At the DFT (PBE) level, gold monobromide (AuBr) (I4_1/amd) (pressure: 6 GPa) (remark: doubtful) shows a c of 9.158 Å, a ⟨dNN⟩ of 2.449 Å, a distance from bromine to the closest atom in its first coordination shell of 2.449 Å and a first-shell Br bond distance (max.) of 2.449 Å. In experiments on AuBr (I41/amd) at ambient pressure, a = 6.94, c = 9.252 Å (diffraction). According to PBE+D3(BJ), Cd2AsBr (R3m) has a unit cell dimension a of 4.472 Å, a c of 21.34 Å, a ρ of 5.116 g/cm³ and a ⟨dNN⟩ of 2.639 Å. At the rev-vdW-DF2 level, W4Re (R-3m) shows a cell volume per atom of 15.7 A^3/atom. At the DFT-LDA level, zirconium diselenide (ZrSe2) (P4_2/nmc) shows a cell volume per atom of 22.7 A^3/atom. At the RPBE level, Mg2SnGeO6 (R3) shows a hole effective mass mh* harmonically averaged over directions of 2.320 mₑ. According to DFT-LDA, InGaAl2O6 (Cm) has a unit cell dimension a of 11.36 Å, a b lattice parameter of 2.985 Å, a c of 6.178 Å, a ρ of 5.497 g/cm³, a ⟨dNN⟩ of 1.869 Å and a conventional unit cell angle β of 105.2 degrees. At the DFT (PBEsol) level, AgGaOS (R3m) shows a ρ of 6.641 g/cm³, a ⟨dNN⟩ of 2.302 Å, a unit cell dimension a of 3.259 Å, a c of 18.40 Å and an average S-site bond length (6 nearest neighbors) of 2.511 Å. At the PBE0 level, germanium(IV) nitride (Ge3N4) (I-43d) shows a calculated band-gap energy of 4.16 eV. At the DFT (PBE) level, indium silver oxide (InAgO) (Cmme) (remark: doubtful: it relaxed to a cell whose proportions differ from the given one's by over 8%) shows a ΔHf of -0.32 eV/atom. According to r2SCAN meta-GGA, praseodymium titanium aluminum oxide (Pr2TiAlO6) (R-3) (+1% uniaxial strain parallel to [0001]) has a magnetic moment of 0.50 μB/atom. At the PET-OMat-S (machine-learned potential) level, HfGeSi (F222) shows a ΔHf of -0.44 eV/atom. At the DFT (PBEsol) level, ZnCdSeTe (P3m1) shows an elastic stiffness coefficient c33 of 93.17 GPa, an elastic stiffness coefficient c44 of 15.03 GPa, a νH of 0.337, a polycrystalline P-wave velocity of 3.658 km/s, a polycrystalline shear wave velocity of 1.814 km/s and a Debye temperature from elastic wave velocities of 199.4 K. At the r2SCAN meta-GGA level, cubic perovskite cesium magnesium fluoride (-1.5% uniaxial strain parallel to [111]) shows a calculated band-gap energy of 8.02 eV. At the SevenNet-l3i5 (machine-learned potential) level, CsCl-type RuSi (Pm-3m) shows a cell volume per atom of 12.7 A^3/atom. According to PET-MAD-S 1.6 (machine-learned potential), W2Co2CuAl3 (Pmmm) (at 8 GPa) has a cell volume per atom of 12.7 A^3/atom. According to PBE+D3(BJ), Mg3SiGe2N6 (P31c) (remark: doubtful: it includes the strain energy of another functional's geometry) has a ΔHf of -0.60 eV/atom. According to HSE06@PBE, Ga5P2As3 (Imm2) (under uniaxial strain of +2% in the [010] direction, other dimensions fixed) has a calculated band-gap energy of 1.56 eV. In experiments on unstrained GaAs0.6P0.4 (alloy, F-43m), the band gap is 1.91 eV (300 K). According to DFT (PBEsol), cubic ZnIn2S4 (Fd-3m) has a hole effective mass mh* harmonically averaged over directions of 0.910 mₑ. According to rev-vdW-DF2, HgSn2ZnO4 (P4mm) has a cell volume per atom of 17.1 A^3/atom. At the PW91 level, a sheet of GeBi2Te4 (+1.6% uniaxial strain in its plane, at right angles to a shortest lattice vector) shows an electron effective mass m* of 0.12 mₑ. According to MACE-MPA-0 (machine-learned potential), molybdenum monoarsenide (MoAs) (I4_1md) has a Hill-averaged shear modulus GH of 86.45 GPa, a Hill Young's modulus EH of 221.8 GPa, an elastic stiffness coefficient c11 of 311.0 GPa, an elastic stiffness coefficient c12 of 171.3 GPa, an elastic stiffness coefficient c13 of 105.1 GPa and an elastic stiffness coefficient c33 of 206.9 GPa. At the r2SCAN meta-GGA level, titanium mononitride (TiN) (lattice fixed to that of HfN) shows a density of states N(E) averaged over approximately EF ± 0.2 eV of 0.505 states/eV per atom and a mean Fermi speed of 6.241 10⁵ m/s. According to SevenNet-l3i5 (machine-learned potential), YInAl2N4 (P2/m) has a softest optical mode frequency at q = 0 (negative if unstable) of 112.0 cm⁻¹. At the DFT (PBEsol) level, InNiSb2 (P-4m2) shows an elastic stiffness coefficient c13 of 40.96 GPa, an elastic stiffness coefficient c33 of 51.37 GPa, an elastic stiffness coefficient c44 of 3.82 GPa, a νH of 0.435, a polycrystalline P-wave velocity of 3.187 km/s and a polycrystalline shear wave velocity of 1.081 km/s. According to PBE+D3(BJ), cadmium tin magnesium oxide (CdSnMgO3) (P4mm) has a unit cell dimension a of 3.964 Å, a c of 10.79 Å, a ρ of 5.945 g/cm³, a ⟨dNN⟩ of 2.126 Å, a distance from oxygen to the closest atom in its first coordination shell of 1.986 Å and a first-shell O bond distance (max.) of 2.287 Å. According to r2SCAN meta-GGA, germanium(IV) sulfide (GeS2) (Pa-3) has a density of states N(E) averaged over approximately EF ± 0.4 eV of 0.392 states/eV per atom. At the DFT (PBE) level, hafnium titanium nitride (Hf3Ti2N5) (R-3m) (+1% uniaxial strain parallel to [0001]) shows a cell volume per atom of 10.9 A^3/atom. According to r2SCAN meta-GGA, Pb6S5Se (P-3m1) has a cell volume per atom of 27.1 A^3/atom. At the DFT-LDA level, HgMgSeTe (R3m) shows a ΔHf of -0.62 eV/atom. At the DFT (PBE) level, MoAl2 (I41/amd) (at 4 GPa) shows a density of states N(E) averaged over approximately EF ± 0.4 eV of 0.764 states/eV per atom. According to vdW-DF-cx, magnesium silicon arsenide (MgSiAs2) (Pna2_1) has an electron effective mass m* of 0.40 mₑ. At the DFT (PBE) level, cesium hexafluorozirconate (Cs2ZrF6) (P-3m1) (remark: doubtful) shows an electron effective mass m* of 3.26 mₑ.